We ran PBE on NbSTe (F-43m) and found that its volume is 25.4 Å³ per atom. When lanthanum cobalt oxide (La2CoO4) (I4/mmm) (ε_biax = -1% in the (001) plane) is calculated with PBEsol, the volume is 12.7 Å³ per atom. Experiment gives unstrained La2CoO4 (Cmce) a volume of 13.50 Å³/atom (diffraction). We ran rigid-ion Morse (force field) on magnesium titanium oxide (Mg2TiO4) (P4122) (ε_biax = -4.5% in the (001) plane) and found that its volume is 10.5 Å³ per atom. When hcp Sc (P63/mmc) (at 3 GPa) is calculated with PBE, the volume is 23.5 Å³ per atom. When Sc (P63/mmc) at ambient pressure is measured, the volume is 24.81 Å³/atom (diffraction). When C6GePb3 (Cm) is calculated with PBE, the volume is 17.8 Å³ per atom. We ran PET-OMat-S (machine-learned potential) on scandium indium aluminum nitride (Sc5InAlN7) (Cm) (ε_biax = -2.4% in the (001) plane) and found that its volume is 10.9 Å³ per atom. We ran AM05 on TiMoCo2 intermetallic (Cmmm) and found that its volume is 12.4 Å³ per atom. We ran PBE on Er5NiPb3 intermetallic (P63/mcm) and found that its volume is 26.4 Å³ per atom. When ordered Hf1.5Zr0.5N (Amm2) (ε_biax = -1.5% in the (100) plane) is calculated with PBE, the volume is 15.3 Å³ per atom. We ran PBEsol on hafnium nitride (Hf2N) (P42/mnm) (ε_biax = -1.2% in the (110) plane) and found that its volume is 14.8 Å³ per atom. We ran rev-vdW-DF2 on rhombohedral graphite (C) (R-3m) (starting from the C2/m structure) and found that its volume is 8.7 Å³ per atom. In experiments on C (R-3m), the volume is 8.74 Å³/atom (diffraction). We ran PET-OMat-S (machine-learned potential) on Ti3TaNb4Ru8 (P4mm) and found that its volume is 15.5 Å³ per atom. We ran PET-OMat-S (machine-learned potential) on AsBrCd2 (P-6m2) and found that its volume is 26.3 Å³ per atom. We ran PBE on CsCl-type CsH and found that its volume is 28.7 Å³ per atom. Experimentally, CsH (Fm-3m) has a volume of 32.40 Å³/atom (diffraction). We ran PET-OMAD-S (machine-learned potential) on tantalum oxide (Ta2O5) (Cmmm) (ε_biax = -0.8% in the (001) plane) and found that its volume is 13.6 Å³ per atom. Experimentally, unstrained Ta2O5 (Pmmm) has a volume of 12.73 Å³/atom (diffraction). When ordered Sn0.25Ge0.75 (P-4m2) (ε_biax = +2% in the (110) plane) is calculated with GFN1-xTB (tight binding), the volume is 26.5 Å³ per atom.